1. La5Sb4Te(103) surface in Immm, no. 71: r2SCAN surface energy 0.7 J/m²
2. Co8Pt in I4/mmm, no. 139: r2SCAN+rVV10 volume 11 Å³ per atom
3. PrCo12B6 in R-3m: r2SCAN (remark: 4f moments left out) magnetic moment 0.5 μB per atom; vs measured: saturation moment per atom = 0.442 μB (SrNi12B6 type, 4.2 K)
4. orthorhombic LaGaO3 in Pnma: HSE06 electronic permittivity 4.35, lowest optical vibration at Γ 77 cm⁻¹, highest vibration at Γ, with the longitudinal shift 709 cm⁻¹
5. pyrochlore Cd2Ir2O7, neutral O vacancy defect, at the O-rich extreme: r2SCAN formation energy 1.6 eV
6. Zn15CoW8O32 in P1: r2SCAN+U volume 13 Å³ per atom
7. Sc15ZrMo8O48 in P1, no. 1: r2SCAN (remark: the magnetic order is undecided) magnetic moment 0.0 μB per atom
8. Mg4Hg11CoS16 in I-42m, no. 121: r2SCAN+rVV10 volume 24 Å³ per atom
9. NiIn15Te8S16 in Cm: HSEsol formation energy -0.5 eV per atom
10. SrLaAuSi3 in Fmmm: r2SCAN formation energy -0.8 eV per atom
11. nitryl hexafluoroarsenate in C2/m, no. 12, N-site C: r2SCAN+rVV10, against HSE06's band edges defect's deepest level, from the nearer band edge 2.85 eV, defect's acceptor level, above the valence-band top 2.85 eV, defect's classical barrier to capture 0.67 eV, peak energy of the acceptor's emission 1.84 eV
12. Sc6MgRu5 in Immm, no. 71: r2SCAN bulk modulus 128 GPa
13. RbBa7Sr8O16 in C2/m: r2SCAN0 calculated band gap 0.8 eV
14. La16IrSi11 in P-4, no. 81: r2SCAN volume 29 Å³ per atom
15. Ga3SiCN3 in Pm, no. 6, Ga-site Cr: r2SCAN, against HSE06's band edges defect's donor level, below the conduction-band bottom 1.85 eV, defect's acceptor level, above the valence-band top 3.03 eV, defect's deepest level, from the nearer band edge 1.85 eV
16. Cs4PbCl6 in R-3c: r2SCAN+rVV10 magnetic moment 0.0 μB per atom
17. Na5V2N5 in C2/m: revTPSS calculated least direct gap 1.92 eV
18. Sc3As2S in Immm, no. 71: PBEsol shear modulus 65 GPa, Young's modulus 159 GPa
19. Ba16NbP7O24N8 in Cm, no. 8: r2SCANh calculated band gap with spin-orbit coupling 4.69 eV, density 5.45 g/cm³, energy above competing phases 16 meV/atom
20. Gd3ScTa12O36(010) surface in Cm, no. 8: r2SCAN ionization energy 6.9 eV
21. SrGa2Te4 in Cccm, no. 66: r2SCAN shear modulus 16 GPa, Young's modulus 40 GPa
22. Ag2Ga2Te3S in C2, no. 5: HSE06 calculated least direct gap 1.43 eV, calculated band gap with spin-orbit coupling 1.29 eV
23. Ta2VC3 in C2/m: r2SCAN (remark: 100% if the elements aren't told apart) share of the equilibrium shape on its main form of face 67 %
24. SrTeS3 in Pna21, no. 33: r2SCAN+rVV10, without spin-orbit coupling, averaged at 300 K, over all directions mean hole mass 0.51 mₑ
25. Ba2TiSi2O8 in P4bm, (100) surface: G0W0@r2SCAN, with the vacuum from r2SCAN (remark: a learned potential puts a cut that couldn't be used 0.09 J/m² lower) electron affinity by G0W0 at the most stable face 1.02 eV, ionisation energy by G0W0 at the most stable face 8.09 eV
26. quadruple perovskite LaCu3Cr4O12: r2SCAN+U density 6.18 g/cm³, energy above competing phases -19 meV/atom
27. ScPtGa(210) surface in Pnma, no. 62: r2SCAN adsorption energy of H by r2SCAN -0.62 eV, adsorption energy of S by r2SCAN -2.29 eV, adsorption energy of H less that of S by r2SCAN 1.67 eV
28. Ti2GeO6 in Ibam, no. 72: HSE06 calculated least direct gap 5.83 eV
29. pyrite-type nickel disulphide: r2SCAN volume 15 Å³ per atom; vs measured: volume = 15.24 Å³/atom (135 K, diffraction)
30. dihafnium nitride in P42/mnm, no. 136: r2SCAN formation energy -1.3 eV per atom
31. ZrSiSb in P4/nmm: r2SCAN shear modulus 88 GPa, Young's modulus 209 GPa
32. delafossite copper aluminum dioxide in R-3m, no. 166: r2SCAN (remark: no self-trapped carrier was found) electron self-trapping energy 0.00 eV